First-principles data

r2SCAN+U gives K2NiPt3O6 (space group R-3m) a volume of 16.4 Å³ per atom.
r2SCAN gives Mg12 Sc3 Y1 (space group P4/mmm) a volume of 23.5 Å³ per atom.
r2SCAN+rVV10 gives Ra5GeBr5 (space group C2/m) a volume of 44.0 Å³ per atom.
r2SCAN gives Am1 Na8 O18 Si6 (space group R3̄m) a volume of 12.6 Å³ per atom.
r2SCAN gives Zr6Pd2O (space group P21/c) a volume of 19.3 Å³ per atom.
In experiments on Cr1 Se6 Tb3 (Pnnm), the volume is 22.69 Å³/atom (153 K, diffraction). r2SCAN gives Cr1 Se6 Tb3 (space group Pnnm) a volume of 23.1 Å³ per atom.
As measured, C4H10CdCl4F6N2 (C2/c) has a volume of 12.88 Å³/atom (293 K, diffraction). r2SCAN+rVV10 gives C₄H₁₀CdCl₄F₆N₂ (space group C2/c) a volume of 11.9 Å³ per atom.
r2SCAN+rVV10 gives Cs1 Ga3 S5 (space group P2₁/c) a volume of 26.0 Å³ per atom.